{"formula": "Cd5Hg3S8", "sg": "P3m1", "xc": "r2SCAN", "remark": "without LO-TO splitting", "maximum zone-center phonon frequency (no LO-TO splitting) [cm^-1]": 293}
{"formula": "SrCa2As2", "sg": "P-3m1", "case": "+1.2% biaxial strain parallel to (0001)", "xc": "PBEsol", "remark": "without LO-TO splitting", "maximum zone-center phonon frequency (no LO-TO splitting) [cm^-1]": 209}
{"formula": "La6Al2O", "sg": "Fm-3m", "case": "+1.5% axial strain in the [110] direction", "xc": "PBEsol", "remark": "without LO-TO splitting", "maximum zone-center phonon frequency (no LO-TO splitting) [cm^-1]": 282}
{"formula": "galena (lead(II) sulfide)", "case": "+1% axial strain in the [110] direction", "xc": "LDA", "remark": "without LO-TO splitting", "maximum zone-center phonon frequency (no LO-TO splitting) [cm^-1]": 83, "expt.": "unstrained PbS (Fm-3m): highest zone-centre phonon 65.04 cm⁻¹ (300 K, zone-centre TO phonon)"}
{"formula": "NaKS", "sg": "P4/nmm", "xc": "PET-OMAD-S (machine-learned potential)", "remark": "without LO-TO splitting", "maximum zone-center phonon frequency (no LO-TO splitting) [cm^-1]": 252}
{"formula": "Pb3MgS3Se", "sg": "R3m", "xc": "PET-MAD-S 1.6 (machine-learned potential)", "remark": "without LO-TO splitting", "maximum zone-center phonon frequency (no LO-TO splitting) [cm^-1]": 288}
{"formula": "Ba3Hg2Cd2As4", "sg": "P-3m1", "xc": "r2SCAN", "remark": "without LO-TO splitting", "maximum zone-center phonon frequency (no LO-TO splitting) [cm^-1]": 162}
{"formula": "Ga2GeTe", "sg": "I-42d", "case": "at 4 gigapascals", "xc": "HSE06", "remark": "without LO-TO splitting", "maximum zone-center phonon frequency (no LO-TO splitting) [cm^-1]": 316}
{"formula": "Zr2SnPtSe8", "sg": "P3m1", "xc": "r2SCAN+D3(BJ)", "remark": "without LO-TO splitting", "maximum zone-center phonon frequency (no LO-TO splitting) [cm^-1]": 267}
{"formula": "Hg2SnSiAs4", "sg": "I-4", "case": "+2% biaxial strain parallel to (001)", "xc": "r2SCAN", "remark": "without LO-TO splitting", "maximum zone-center phonon frequency (no LO-TO splitting) [cm^-1]": 357}
{"formula": "BiGaO3", "sg": "R3c", "xc": "PBEsol", "remark": "without LO-TO splitting", "maximum zone-center phonon frequency (no LO-TO splitting) [cm^-1]": 661}
{"formula": "Ga4PAsSb2", "sg": "Pmm2", "case": "-1.5% axial strain in the [010] direction", "xc": "HSE06", "remark": "without LO-TO splitting", "maximum zone-center phonon frequency (no LO-TO splitting) [cm^-1]": 339}
{"formula": "Ba2Ag2Al", "sg": "Immm", "case": "with the lattice vectors of Sr2Ag2Al", "xc": "PBEsol", "remark": "without LO-TO splitting", "maximum zone-center phonon frequency (no LO-TO splitting) [cm^-1]": 251}
{"formula": "PbGe", "sg": "Pmm2", "xc": "r2SCAN", "remark": "without LO-TO splitting", "maximum zone-center phonon frequency (no LO-TO splitting) [cm^-1]": 216}
{"formula": "ScAgS2", "sg": "P3m1", "xc": "PET-MAD-S 1.6 (machine-learned potential)", "remark": "without LO-TO splitting", "maximum zone-center phonon frequency (no LO-TO splitting) [cm^-1]": 346}
{"formula": "BaSiN2", "sg": "I-42d", "xc": "r2SCAN", "remark": "without LO-TO splitting", "maximum zone-center phonon frequency (no LO-TO splitting) [cm^-1]": 996}